Volume: calculated and measured

Na3AsS3 (P213)
- expt.: 22.45 Å³/atom (diffraction)
- calculated, r²SCAN: 22.19 Å³/atom
- calculated, r2SCAN+rVV10: 21.64 Å³/atom

C36H30N4 (P-1)
- expt.: 10.29 Å³/atom (296 K, diffraction)
- calculated, r2SCAN+rVV10: 9.48 Å³/atom
- calculated, rVV10: 9.53 Å³/atom
- calculated, PBEsol+D3(BJ): 9.113 Å³/atom

C16H23NO8 (P1)
- expt.: 9.02 Å³/atom (100 K, diffraction)
- calculated, r2SCAN+rVV10: 8.43 Å³/atom

CaCrF5 (C2/c)
- expt.: 14.11 Å³/atom (diffraction)
- calculated, PBE+U: 14.82 Å³/atom
- calculated, GGA-PBEsol: 13.98 Å³/atom
- calculated, SevenNet-0+D3(BJ) (machine-learned potential): 14.64 Å³/atom
- calculated, HSE: 14.34 Å³/atom
- calculated, r²SCAN: 14.1 Å³/atom
- calculated, GGA-PBE: 14.61 Å³/atom
- calculated, r2SCANh: 14.04 Å³/atom
- calculated, r2SCAN+U+rVV10: 13.97 Å³/atom